{"formula": "SnO2", "sg": "P3221", "xc": "PBEsol", "lowest zone-center optical phonon frequency (negative if imaginary) [cm^-1]": 96.11, "⟨ε_∞⟩": 3.971, "orientationally averaged refractive index in the long-wavelength limit": 1.993, "measured": "SnO2 (P42/mnm): refractive index = 2 (mean index); SnO2 (rutile, P42/mnm): electronic permittivity = 4"}
{"formula": "Ti2PdAg", "sg": "Pmm2, orthorhombic", "xc": "PBEsol", "average volume per atom [Å³ per atom]": 16}
{"formula": "K2AgI3", "sg": "P-3m1, trigonal", "xc": "PBEsol", "average volume per atom [Å³ per atom]": 36, "measured": "K2AgI3 (Pnma): volume = 38.47 Å³/atom (diffraction)"}
{"formula": "Mg2ZnO3", "sg": "P-3m1, trigonal", "case": "(11-20) biaxial strain, ε = -0.5%", "xc": "PET-MAD-S 1.6 (machine-learned potential)", "average volume per atom [Å³ per atom]": 9}
{"formula": "Cu2InAlO4", "sg": "P-3m1, trigonal", "case": "uniaxially strained by +3.6% along [1-100]", "xc": "LDA", "average volume per atom [Å³ per atom]": 12}
{"formula": "PtIrGeSi", "sg": "Pmn21", "xc": "PBEsol", "longest Pt–neighbour distance in the first coordination sphere [angstrom]": 3.015}
{"formula": "GaAl5N5P", "sg": "P3m1, trigonal", "xc": "PET-OMAD-S (machine-learned potential)", "lowest zone-center optical phonon frequency (negative if imaginary) [cm^-1]": 78.10}
{"formula": "Ti3Nb2Al3", "sg": "P63/mcm, hexagonal", "xc": "PET-MAD-S 1.6 (machine-learned potential)", "C44 [GPa]": 45.30, "VRH Poisson's ratio": 0.294, "polycrystalline P-wave velocity [km s⁻¹]": 6.249, "S-wave velocity of the polycrystalline material [km s⁻¹]": 3.378, "Debye temperature from elastic wave velocities [K]": 432.9}